Ga2AlAsSb2 (space group Imm2), (010) facet, slab thickness = 8.6 Å by PBE -> ionization potential 4.69 eV
WS2 (space group P63/mmc), free-standing 2D crystal, 2-layer-thick film by PBE+SOC -> ionization potential 5.27 eV [lab value: WS2 (R3m): ionisation energy = 5.74 eV (film, 1 layer)]
CdCl2 (space group R-3m), free-standing 2D crystal, 2-layer-thick film by PBEsol+D3 -> ionization potential 7.92 eV
1T-SnSSe, free-standing 2D crystal, 3-layer-thick film by LDA (remark: doubtful) -> ionization potential 5.93 eV
GaSe (space group P-6m2), free-standing 2D crystal, layer count 1 by HSE06@PBE -> ionization potential 6.30 eV [lab value: GaSe (P-6m2): ionisation energy = 5.4 eV (ultraviolet photoemission in ultrahigh vacuum)]
SnGeSb2Se2Te3 (space group Cm), (010) facet, slab thickness = 5.9 Å by rSCAN -> ionization potential 4.55 eV
MgCdSe2 (space group R3m), (11-20) surface, 6.4 Å film by PBEsol -> ionization potential 5.83 eV
Mg2ZnCl6 (space group C2/m), sheet, 2 layers by PBE+D3(BJ) -> ionization potential 7.96 eV
CsI3 (space group Pnma), (010) surface, 13.6 Å film by SCAN -> ionization potential 5.89 eV
Ga2AsP (space group Cm), (010) facet, slab thickness = 5.9 Å by PBEsol -> ionization potential 5.49 eV
GaAlN2 (space group Cm), (010) facet, slab thickness = 7.9 Å by HSE06@PBE -> ionization potential 6.62 eV
SnO (space group Pmn21), free-standing 2D crystal, 4-layer-thick film by PBE+D3(BJ) -> ionization potential 4.88 eV [lab value: SnO (P4/nmm): ionisation energy = 4.65 eV (film, p-type, measured in air, photoelectron spectroscopy in air)]
low cristobalite (SiO2), (001) facet, slab thickness = 5.3 Å by PBE+D3 -> ionization potential 7.50 eV [lab value: SiO2 (amorphous): ionisation energy = 9.4 eV]
Cu4OSe (space group P-43m), (110) surface, 6.6 Å film by PBE -> ionization potential 5.13 eV
double perovskite LiLa2TaO6, (010) facet, slab thickness = 5.8 Å by HSE06@PBE -> ionization potential 6.25 eV
ZrTiO4 (space group Pc), (010) facet, slab thickness = 5.0 Å by PBE -> ionization potential 7.61 eV
InN, (10-10) facet, slab thickness = 9.3 Å by optB88-vdW -> ionization potential 5.28 eV
InAs, (110) thin film, about 9 Å thick, with phosphorus in place of the outermost arsenic by RPBE+D3(BJ) -> ionization potential 5.16 eV
anatase HfO2, (001) facet, slab thickness = 10.5 Å by HSE06@PBE -> ionization potential 7.15 eV
Cd2ZnTe3 (space group Imm2), (010) facet, slab thickness = 13.5 Å by PBEsol -> ionization potential 5.16 eV
InS, free-standing 2D crystal by r2SCAN -> ionization potential 6.62 eV
BaSrO2 (space group R-3m), (11-20) facet, slab thickness = 9.6 Å by vdW-DF-cx -> ionization potential 2.08 eV
Pt2SSe3 (space group Cm), sheet, 1 layer by rev-vdW-DF2 (remark: doubtful) -> ionization potential 6.16 eV
B2AlP2As (space group P3m1), (11-20) facet, slab thickness = 3.5 Å by HSE06 -> ionization potential 6.05 eV
chalcopyrite CuAlTe2, (110) facet, slab thickness = 6.5 Å by PBE -> ionization potential 5.14 eV
GeSb2Te4, Sb-site Bi (BiSb) (site 1 of 2) in a sheet, 1 out of 8 by PBEsol (remark: doubtful) -> ionization potential 4.52 eV
HfTiO4 (space group P-421m), (100) facet, slab thickness = 7.1 Å by PBE -> ionization potential 7.56 eV
MgZn4O5 (space group I4/mmm), (110) facet, slab thickness = 4.3 Å by PBEsol -> ionization potential 5.04 eV
cubic Ag2O (space group Pn-3m), (111) surface, 13.6 Å film by PBEsol -> ionization potential 4.94 eV
MgSiO3 (space group C2/m), (001) facet, slab thickness = 11.1 Å by PBE+D3(BJ) -> ionization potential 6.07 eV
α-KBH4 (space group F-43m), (110) facet, slab thickness = 11.9 Å by r2SCAN -> ionization potential 6.75 eV
Si3C (space group Pmn21), (100) facet, slab thickness = 10.0 Å by PW91 -> ionization potential 4.89 eV